Calculated properties

crystal	symmetry	system	method	remark	result	observed
rhombohedral TlIrI6	R-3, #148	-	rev-vdW-DF2	-	crystal density 6.67 g/cm³; density of states at the Fermi level 1.324 per eV per atom	-
trigonal Na2PbS2	P-3m1, #164	-	HSE06	-	calculated band gap 2.38 eV	-
IrO3	Cmcm	-	HSE06+D3	-	V/N 12.2 Å³/atom	-
monoclinic CaAlSiN3	Cc, #9	wavelength: 1064	crystal optics for second-harmonic generation (r²SCAN's bands, shifted to HSE06's gap)	-	birefringence value (Δn) at λ = 1064 nm 0.039; shortest phase-matching SHG output wavelength 537 nm	-
rhombohedral BaTa2O3(AsO4)2	R-3m, #166	-	r²SCAN	-	calculated min. direct gap 3.32 eV	-
tetragonal BaMgHg2	P4/mmm, #123	-	r²SCAN+rVV10, from the optical spectrum	-	free-carrier plasma frequency ω_p 5.56 eV	-
monoclinic La3Y3Ir2	P21/m, #11	-	r²SCAN	-	magnetic moment per atom 0.13 μB/atom	-
monoclinic RbK(IO3)2	P21/c, #14	-	r²SCAN	-	magnetic moment per atom 0.00 μB/atom	-
tetragonal PbBrF	P4/nmm, #129	-	HSE06+D3	-	ΔE_f -1.74 eV atom⁻¹	-
orthorhombic Sn3O4	Pccn, #56	-	r²SCAN	-	calculated E_P at the smallest direct gap 0.09 eV	-
tetragonal Cs2Ti3O7	P-421m, #113	-	r²SCAN+rVV10	-	magnetic moment per atom 0.00 μB/atom	-
orthorhombic CsLaCdTe3	Cmcm, #63	-	r²SCAN+rVV10	without LO-TO splitting	highest optical phonon frequency at Γ 161 cm⁻¹	-
CaPtH3	Pm-3m	-	r²SCAN	-	room-temperature resistivity 5.5 μΩ-cm	-
monoclinic LiYW2O8	P2/c, #13	-	r²SCAN	-	V/N 12.2 Å³/atom	-
trigonal LiCu3Zn2	P-3m1, #164	-	r²SCAN	-	crystal density 7.42 g/cm³; crystal binding energy relative to isolated atoms 2.80 eV atom⁻¹; density of states at the Fermi level 0.27 per eV per atom	-
ZrCl4	P21/c	-	r²SCAN+rVV10	-	V/N 26.2 Å³/atom	ZrCl4 (P2/c): volume 27.82 Å³/atom (diffraction)
rhombohedral CaAc3P2Te2	R-3m, #166	-	r²SCAN	-	frequency of the lowest Γ-point optical mode 50 cm⁻¹; maximum zone-center phonon frequency without the nonanalytic correction 254 cm⁻¹	-
trigonal Bi4GeTe6S	P-3m1, #164	-	HSE06+D3	-	calculated band gap 0.57 eV	-
famatinite Cu3SbS4	I-42m	-	HSE06	-	magnetic moment per atom 0.00 μB/atom	-
orthorhombic CaYNiH5	Imm2, #44	-	r²SCAN	-	ΔE_f -0.59 eV atom⁻¹	-
orthorhombic K2Si2O5	Fdd2, #43	-	r²SCAN+rVV10	-	calculated band gap 4.81 eV	-
orthorhombic Nb3Be2B2	Immm, #71	-	PBEsol with the coupling to phonons	-	γ 7.26 mJ/(mol K²)	-
tetragonal LuAlF6	P42/mcm, #132	-	r²SCAN	-	crystal density 6.02 g/cm³; decomposition energy ΔE_d (compound minus competing phases) 75 meV per atom; crystal binding energy relative to isolated atoms 5.70 eV atom⁻¹	-
tetragonal CaPt3As	I4mm, #107	-	isotropic Eliashberg theory in r²SCAN	-	superconducting transition temperature from isotropic Eliashberg theory 0.8 K	-
monoclinic GaAl2AsSe3	Cm, #8	gap: HSE06, wavelength: 589, thickness: 500	r²SCAN with spin-orbit coupling, by independent particles and with the shift to HSE06's gap	rough	linear absorption coefficient at a wavelength of 589 nm including spin-orbit effects 0.52 per μm	-
monoclinic RbK3S6	Cm, #8	-	r²SCAN+rVV10	-	ΔE_f -0.97 eV atom⁻¹	-
triclinic K2PbH2S3	P1, #1	-	r²SCAN+rVV10	-	ΔE_f -0.82 eV atom⁻¹	-
hexagonal MoSe2	P-6m2, #187	-	r²SCAN+D4	-	V/N 23.0 Å³/atom	-
tetragonal NaMgPd2Sb2	P-4m2, #115	-	r²SCAN, from the optical spectrum	-	free-carrier plasma frequency ω_p 5.91 eV	-
orthorhombic Mg(ClO2)2	Ccce, #68	-	r²SCAN+rVV10	-	crystal density 2.96 g/cm³; decomposition energy ΔE_d (compound minus competing phases) 267 meV per atom; crystal binding energy relative to isolated atoms 2.99 eV atom⁻¹	-
rhombohedral AgSn6As2P	R-3m, #166	-	r²SCAN+rVV10	-	ΔE_f 0.04 eV atom⁻¹	-
monoclinic LuAs2P3	P21/m, #11	-	r²SCAN	-	crystal density 5.53 g/cm³; decomposition energy ΔE_d (compound minus competing phases) 54 meV per atom; crystal binding energy relative to isolated atoms 3.92 eV atom⁻¹	-